DFT results

| Compound | Symmetry | System | observed | Theory | Computed bandgap energy [eV] |
|---|---|---|---|---|---|
| AlGaN3Sc | I4mm | +4.5% biaxial strain in the (110) plane, other dimensions held | - | TASK | 1.77 |
| RuB2 | Pmmn | +1% biaxial strain in the (010) plane | unstrained RuB2 (orthorhombic layered, puckered boron honeycomb, Pmmn): band gap = 0 eV (metallic, no gap) | HSE12 | 0.00 |
| CdHgS4Zn2 | Cm | - | - | AM05 | 0.95 |
| Bi4S4Br2ICl | Fmm2 | - | - | HSE06+D3 | 2.24 |